Simulation summary

Mg2CuAs2O8 [P-1] by DFT-HSE06 → highest spin magnetic moment among all atomic sites 0.770 μB
NaCrSe2 [R3m], (11-20) slab, 3.7 Å film by DFT-r2SCAN → highest spin magnetic moment among all atomic sites 3.080 μB
Mg2SeTe [R-3m], Mg(i)×, 52-atom cell by PBEsol+D3 → highest spin magnetic moment among all atomic sites 0.000 μB
Mo3VSeTe7 [P3m1] by DFT (LDA) (remark: doubtful: the moment doesn't fit the electron count, so bands are partly filled on this k-mesh) → highest spin magnetic moment among all atomic sites 0.831 μB
CoCrFeO4 [Imma] by HISS (remark: not the ground state) → highest spin magnetic moment among all atomic sites 4.106 μB
cobalt(II) bromide [P-3m1], freestanding sheet, 1 layer by rVV10 → highest spin magnetic moment among all atomic sites 2.495 μB
MgSc2VO6 [P1] by optPBE-vdW → highest spin magnetic moment among all atomic sites 0.916 μB
VB2F8 [C2/m] by r2SCAN+D3(BJ) → highest spin magnetic moment among all atomic sites 2.453 μB
UOTe [P4/nmm] by DFT-r2SCAN → highest spin magnetic moment among all atomic sites 2.066 μB; vs measured: ordered moment 2.1 μB (for U, neutron diffraction)
MnBiS2Br [C2/m], (100) slab, 6.2 Å film by DFT-r2SCAN (remark: not the ground state) → highest spin magnetic moment among all atomic sites 4.482 μB
CrHfCN [P4/mmm] by DFT-HSE06 → highest spin magnetic moment among all atomic sites 2.709 μB
TiMnO4 [I-4m2] by PBEsol+SOC → highest spin magnetic moment among all atomic sites 2.698 μB, largest single-atom μ_orb (magnitude) 0.021 μB
Bi3InSe6 [Cm], Hf(Bi) (site 1 of 3), 1 in 9 by r2SCAN+D3(BJ) → highest spin magnetic moment among all atomic sites 0.107 μB
Sr2ZrMnO6 [Fm-3m] by WC (remark: not the ground state) → highest spin magnetic moment among all atomic sites 2.509 μB
TiRuFeAl [F-43m] by DFT-r2SCAN → highest spin magnetic moment among all atomic sites 1.497 μB
NaMoF6 [Fm-3m], (001) slab, 8.4 Å film by r2SCAN+rVV10 → highest spin magnetic moment among all atomic sites 0.584 μB
Y2BiO2 [I4/mmm], Ru substituting for Y, 1 in 10 by DFT-r2SCAN (remark: doubtful: differences from other cells or methods may come from unequal k-meshes, smearings or other settings) → highest spin magnetic moment among all atomic sites 1.556 μB
delafossite YCuO2 [R-3m], Ti substituting for Y, 1 in 7 by DFT-r2SCAN (remark: doubtful: the run may have ended in a false, metastable or unconverged electronic or spin state) → highest spin magnetic moment among all atomic sites 0.738 μB
Rb2P2MnS6 [P21/c], (010) slab, 12.2 Å film by GAM → highest spin magnetic moment among all atomic sites 4.478 μB
ZrV2Te6, P(Te) (next to 2 V and 1 Zr) in a sheet, 1 in 18 by HISS → highest spin magnetic moment among all atomic sites 2.013 μB
double perovskite Ca2MnWO6 by DFT-PBEsol (remark: not the ground state) → highest spin magnetic moment among all atomic sites 4.082 μB; vs measured: ordered moment 4.91 μB (for Mn, 1.9 K, neutron powder diffraction)
Cs2CdNiF6 [Fm-3m] by AM05+U (remark: not the ground state) → highest spin magnetic moment among all atomic sites 1.848 μB
TaVO5 [Pnma], C(O) (site 3 of 4), 1 in 20 by LDA+U (remark: doubtful: differences from other cells or methods may come from unequal k-meshes, smearings or other settings) → highest spin magnetic moment among all atomic sites 0.653 μB
molybdenum tribromide [Pmmn] by mBEEF → highest spin magnetic moment among all atomic sites 2.171 μB